Calculated properties

Q: What does DFT (LDA) give for Cu2SrSi2 (space group Fmmm, no. 69)?
A: The average DOS within approximately ±0.4 eV of the Fermi level is 0.336 states/eV per atom.

Q: What does rev-vdW-DF2 give for ordered PdNi2Zn0.5Cd2.5 (space group I4/mmm, no. 139) (at 6 GPa)?
A: The average DOS within approximately ±0.4 eV of the Fermi level is 0.406 states/eV per atom.

Task: estimate the DFT-PBEsol result for Pd2Fe2Sc3Zr (space group I4mm, no. 107).
Answer: average DOS within approximately ±0.4 eV of the Fermi level 0.562 states/eV per atom, GH 51.64 GPa, VRH Young's modulus 137.6 GPa, highest zone-center phonon frequency of the computed cell 293.2 cm-1, ΔE_mix vs. P4/mmm Zr2FePd and P4/mmm Sc2FePd -17.04 meV atom⁻¹ and Voigt-Reuss-Hill Poisson ratio ν_VRH 0.333

Task: estimate the AM05 result for CrCaOS (space group Cmc21, no. 36).
Answer: average DOS within approximately ±0.4 eV of the Fermi level 0.574 states/eV per atom and largest atomic spin magnetic moment 2.847 μ_B

Task: estimate the DFT-PBEsol result for K3CrMo2O6 (space group C2/m) (remark: not the ground state).
Answer: average DOS within approximately ±0.4 eV of the Fermi level 0.225 states/eV per atom, spin polarization near the Fermi level 6.63 % and largest atomic spin magnetic moment 2.373 μ_B

Q: What does optB88-vdW give for OsHI6 (space group C2/m, no. 12) (at 2 GPa)?
A: The average DOS within approximately ±0.4 eV of the Fermi level is 0.942 states/eV per atom.

Q: What does DFT-r2SCAN give for AgLu2La (space group P4mm, no. 99)?
A: The average DOS within approximately ±0.4 eV of the Fermi level is 1.276 states/eV per atom and the highest zone-center phonon frequency of the computed cell is 113.1 cm-1.

Task: estimate the DFT-HSE06 result for Ir2LuB2N (space group I4/mmm, no. 139).
Answer: average DOS within approximately ±0.4 eV of the Fermi level 0.115 states/eV per atom and highest zone-center phonon frequency of the computed cell 1219 cm-1

Q: What does WC give for V2Rh2ZnIn (space group P4mm) (remark: doubtful)?
A: The average DOS within approximately ±0.4 eV of the Fermi level is 0.859 states/eV per atom.

Q: What does DFT-r2SCAN give for Nb2Sc5O12 (space group C2/m, no. 12) (on the lattice of La5Nb2O12) (remark: doubtful: a missing or small moment may come from starting with too little spin, or none)?
A: The average DOS within approximately ±0.4 eV of the Fermi level is 0.116 states/eV per atom.

Q: What does DFT (LDA) give for RhYC2 (space group C2, no. 5)?
A: The average DOS within approximately ±0.4 eV of the Fermi level is 0.232 states/eV per atom.

Task: estimate the DFT-r2SCAN result for ZnNiSc2 (space group Cmmm, no. 65).
Answer: average DOS within approximately ±0.4 eV of the Fermi level 0.633 states/eV per atom

Task: estimate the DFT-HSE06 result for InZrHf (space group P63/mmc, no. 194).
Answer: average DOS within approximately ±0.4 eV of the Fermi level 0.757 states/eV per atom, GH 53.90 GPa, VRH Young's modulus 138.8 GPa, elastic stiffness coefficient c11 186.5 GPa, elastic stiffness coefficient c12 103.7 GPa and elastic stiffness coefficient c13 48.18 GPa

Task: estimate the r²SCAN+SOC result for ordered TiSi0.75Ge0.25 (space group Cm, no. 8).
Answer: average DOS within approximately ±0.4 eV of the Fermi level 0.449 states/eV per atom

Q: What does rev-vdW-DF2 give for PtNi3N (space group Pm-3m, no. 221)?
A: The average DOS within approximately ±0.4 eV of the Fermi level is 1.402 states/eV per atom.

Task: estimate the DFT-r2SCAN result for Ni8PdCo3 (space group C2/m, no. 12).
Answer: average DOS within approximately ±0.4 eV of the Fermi level 0.991 states/eV per atom, spin polarization near the Fermi level -72.72 %, highest zone-center phonon frequency of the computed cell 302.1 cm-1, largest atomic spin magnetic moment 2.029 μ_B and ΔE_mix vs. I4/mmm CoNi2 and I4/mmm PdNi2 25.43 meV atom⁻¹

Task: estimate the LDA (VWN) result for Bi2Pd8PtNi (space group C2/m, no. 12).
Answer: average DOS within approximately ±0.4 eV of the Fermi level 0.911 states/eV per atom

Task: estimate the rVV10 result for ordered ZrPtSe3.5Te0.5 (space group P3m1, no. 156) (+1.5% uniaxial strain along [1-100]).
Answer: average DOS within approximately ±0.4 eV of the Fermi level 0.313 states/eV per atom, strain energy 1.674 meV atom⁻¹ and axial stress under uniaxial loading (tensile positive) 1.449 GPa

Task: estimate the DFT-r2SCAN result for Cr3V2 (space group I4/mmm, no. 139).
Answer: average DOS within approximately ±0.4 eV of the Fermi level 0.759 states/eV per atom

Q: What does DFT (LDA) give for rock salt yttrium antimonide?
A: The average DOS within approximately ±0.4 eV of the Fermi level is 0.156 states/eV per atom, the GH is 38.71 GPa, the VRH Young's modulus is 97.93 GPa, the elastic stiffness coefficient c11 is 172.5 GPa, the elastic stiffness coefficient c12 is 17.92 GPa and the elastic stiffness coefficient c44 is 23.41 GPa.

Task: estimate the DFT-r2SCAN result for Ca2EuLa3Zn3In3 (space group Imm2).
Answer: average DOS within approximately ±0.4 eV of the Fermi level 0.886 states/eV per atom, spin polarization near the Fermi level 41.27 %, largest atomic spin magnetic moment 6.971 μ_B and ΔE_mix vs. F-43m CaLaZnIn and F-43m EuLaZnIn 1.917 meV atom⁻¹

Task: estimate the PBEsol+SOC result for CdCu2ZnO4 (space group P-42m).
Answer: average DOS within approximately ±0.4 eV of the Fermi level 0.353 states/eV per atom, largest atomic spin magnetic moment 0.562 μ_B and largest orbital moment magnitude on any atom 0.100 μ_B

Task: estimate the DFT-HSE06 result for MoTa5 (space group P-1, no. 2).
Answer: average DOS within approximately ±0.4 eV of the Fermi level 0.888 states/eV per atom

Q: What does rVV10 give for AsP3 (space group P-3m1)?
A: The average DOS within approximately ±0.4 eV of the Fermi level is 0.170 states/eV per atom, the highest zone-center phonon frequency of the computed cell is 453.4 cm-1 and the alloy formation energy referenced to the P-3m1 phases of phosphorus and arsenic is 14.67 meV atom⁻¹.

Task: estimate the DFT-r2SCAN result for V5Ru3 (space group Cmmm).
Answer: average DOS within approximately ±0.4 eV of the Fermi level 0.878 states/eV per atom

Q: What does DFT-r2SCAN give for In2Au3AgPd6 (space group Cm, no. 8)?
A: The average DOS within approximately ±0.4 eV of the Fermi level is 0.263 states/eV per atom, the GH is 45.64 GPa, the VRH Young's modulus is 124.5 GPa, the Voigt-Reuss-Hill Poisson ratio ν_VRH is 0.364, the longitudinal sound speed in the polycrystalline material is 4.026 km s⁻¹ and the vt (polycrystal) is 1.861 km s⁻¹.

Q: What does DFT-PBEsol give for Co6TiZr2Sc3 (space group Cmmm, no. 65) (+1.2% biaxial strain in the (001) plane)?
A: The average DOS within approximately ±0.4 eV of the Fermi level is 0.795 states/eV per atom, the spin polarization near the Fermi level is 5.00 %, the largest atomic spin magnetic moment is 0.570 μ_B, the strain energy is 2.852 meV atom⁻¹ and the avg. in-plane stress (+ = tension) is 2.883 GPa.

Q: What does r²SCAN+rVV10 give for PdNiCo4Y6 (space group I4/mmm, no. 139) (-2.4% uniaxial strain along [100])?
A: The average DOS within approximately ±0.4 eV of the Fermi level is 0.451 states/eV per atom, the spin polarization near the Fermi level is 20.77 % and the largest atomic spin magnetic moment is 1.356 μ_B.

Task: estimate the WC result for Rh6LuY2Ca3 (space group Cmmm, no. 65).
Answer: average DOS within approximately ±0.4 eV of the Fermi level 0.408 states/eV per atom

Task: estimate the vdW-DF2 result for γ′-tetracobalt nitride.
Answer: average DOS within approximately ±0.4 eV of the Fermi level 1.360 states/eV per atom, spin polarization near the Fermi level -73.12 % and largest atomic spin magnetic moment 1.914 μ_B
Experiment gives Co4N (Pm-3m) an ordered moment of 1.75 μB (film, for Co, 17 K, polarised neutron reflectivity at 0.5 T).

Task: estimate the DFT-HSE06 result for ZnNb5 (space group Cmmm, no. 65).
Answer: average DOS within approximately ±0.4 eV of the Fermi level 0.817 states/eV per atom and highest zone-center phonon frequency of the computed cell 236.4 cm-1

Q: What does DFT-PBEsol give for ordered Hf0.5Zr0.5Cr2 (space group F-43m, no. 216)?
A: The average DOS within approximately ±0.4 eV of the Fermi level is 0.777 states/eV per atom.